PBEsol predicts that Sc2TiNbGe2 (No. 115) has a bulk modulus of 114 GPa. PBEsol gives MgRhAgGa (No. 216) a bulk modulus of 130 GPa. PET-OMat-S (machine-learned potential) predicts that In3AlN3Sb (No. 25) has a bulk modulus of 88 GPa. PET-OMAD-S (machine-learned potential) predicts that CsLiZnO2 (No. 156) has a bulk modulus of 71 GPa. PET-MAD-S 1.6 (machine-learned potential) predicts that CaPd2As3P (No. 44) has a bulk modulus of 75 GPa. PBEsol predicts that Hf2MoPt (No. 225) has a bulk modulus of 196 GPa. PET-OMAD-S (machine-learned potential) gives MgPtCu4 (No. 216) a bulk modulus of 148 GPa. PBEsol predicts that Pd2AgAl (No. 123) has a bulk modulus of 158 GPa. Experiment gives MgSO4 (Cmcm) a bulk modulus of 64.11 GPa (neutron powder diffraction to 6.4 GPa at room temperature). r²SCAN gives MgSO4 (No. 63) a bulk modulus of 80 GPa. PBEsol gives Ta2Ti3C2N3 (No. 187) a bulk modulus of 282 GPa. MACE-MPA-0 (machine-learned potential) gives WPd4 (No. 87) a bulk modulus of 213 GPa. PET-MAD-S 1.6 (machine-learned potential) gives Cs3ZnF6 (No. 2) (remark: doubtful) a bulk modulus of 35 GPa.